Compound & Space group & Functional & Bulk modulus [GPa] & experiment \\
\hline
Mn9Te2Cl16 & Pnnm & r2SCAN+rVV10 & 45 & - \\
cubic Ca$_6$NbO$_8$ & Fm$\bar{3}$m, No. 225 & r²SCAN & 110 & - \\
triclinic KBaZnFeO$_4$ & P$\bar{1}$, No. 2 & r²SCAN & 62 & - \\
monoclinic diboron trioxide (B$_2$O$_3$) & Cc, No. 9 & r2SCAN+rVV10 & 18 & B2O3 (Cmc21): bulk modulus = 169 GPa (powder, synchrotron X-ray diffraction in a diamond anvil cell) \\
Lu2MgSe4 & Fd-3m & r²SCAN & 59 & - \\
Sr2MnO3 & Pca21 & r²SCAN & 88 & - \\
tetragonal SrCaCl$_4$F$_{16}$ & P422, No. 89 & r2SCAN+rVV10 & 18 & - \\
orthorhombic CaLaCo$_2$Ru$_2$ & Imm2, No. 44 & PBEsol & 130 & - \\
rhombohedral CsMg(BF$_4$)$_3$ & R$\bar{3}$, No. 148 & r²SCAN & 25 & - \\
cubic Co$_7$Ge$_2$ & Im$\bar{3}$m, No. 229 & r²SCAN & 188 & - \\
CuHgO2 & P21/c & r2SCAN+U & 77 & - \\
tetragonal Al$_2$VO$_4$ & I$\bar{4}$2d, No. 122 & r2SCAN+U & 214 & - \\
hexagonal WReCN & P6$_3$/mmc, No. 194 & r²SCAN & 402 & - \\
ScTa2CoOs4B2 & P4/mbm & r²SCAN & 286 & - \\
orthorhombic Zr$_2$ZnN & Cmcm, No. 63 & r²SCAN & 150 & - \\
monoclinic Al$_2$GeO$_5$ & C2/c, No. 15 & r²SCAN & 236 & - \\
Hf3Fe6H8 & I41/a & PBEsol & 155 & - \\
Li7SbS2 & Imm2 & r2SCAN+rVV10 & 34 & - \\
cubic Mn$_{12}$RuSn$_3$ & Im$\bar{3}$m, No. 229 & r²SCAN & 84 & - \\
KBa₃CrTiRu₂O₁₂ & Cmme & r²SCAN & 173 & - \\
ZrO2 & P3 & r²SCAN & 172 & ZrO2 (ZrO2 type, 7-coordinated, P21/c): bulk modulus = 210 GPa \\
trigonal BiRu$_2$O$_6$ & P$\bar{3}$1m, No. 162 & r²SCAN & 145 & - \\
cubic cobalt disulphide (CoS$_2$) & Pa$\bar{3}$, No. 205 & r²SCAN & 117 & bulk modulus = 118.3 GPa (cattierite, single crystal, isothermal, linear P-V fit to 3.6 GPa, static compression) \\
cubic Cu$_6$ZnO$_8$ & Fm$\bar{3}$m, No. 225 & r²SCAN & 152 & - \\
alumotantite (aluminum orthotantalate) & - & r²SCAN & 262 & - \\
NaV3S6 & P-1 & r²SCAN & 31 & - \\
NiAs-type nickel sulphide & - & r2SCAN+rVV10 & 117 & bulk modulus = 156 GPa (NiAs type, isothermal, powder XRD) \\
cubic Ba$_2$NbMoO$_6$ & Pm$\bar{3}$m, No. 221 & r²SCAN & 174 & - \\
CaNiSi2O6 & C2/c & r2SCAN+U & 125 & bulk modulus = 124 GPa (single crystal, single-crystal X-ray P-V data to 7.76 GPa) \\
tetragonal Cs$_2$KMoOF$_5$ & I4mm, No. 107 & r²SCAN & 38 & - \\
Na2FeIrO6 & P21/c & r2SCAN+U & 100 & - \\
tetragonal Co$_4$NiPt$_3$ & I4/mmm, No. 139 & r²SCAN & 224 & - \\